Task: estimate the AM05 result for ordered LiSn0.5Ge0.5Se2 (space group #121).
Answer: atomic volume 22.9 Å³ per atom

Q: What does DFT (PBEsol) give for Zr6IrSb2 (space group #189) (-1.2% biaxial strain in the (0001) plane)?
A: The atomic volume is 21.0 Å³ per atom.

Task: estimate the PET-OMat-S (machine-learned potential) result for BaMgZnGa2 (space group #22).
Answer: atomic volume 24.3 Å³ per atom

Q: What does HSE06+D3 give for iodine(V) fluoride (space group #36)?
A: The atomic volume is 17.0 Å³ per atom.
Experiment gives IF5 (C2/c) a volume of 15.91 Å³/atom (diffraction).

Q: What does r2SCAN meta-GGA give for Y2SeO6 (space group #121)?
A: The atomic volume is 13.5 Å³ per atom.

Task: estimate the r2SCAN meta-GGA result for Hf5Sb4 (space group #193).
Answer: atomic volume 21.6 Å³ per atom

Task: estimate the DFT (PBEsol) result for SrMgZnSi2 (space group #131).
Answer: atomic volume 20.3 Å³ per atom

Task: estimate the DFT (PBEsol) result for In2F3 (space group #12) (-0.75% biaxial strain in the (001) plane).
Answer: atomic volume 17.9 Å³ per atom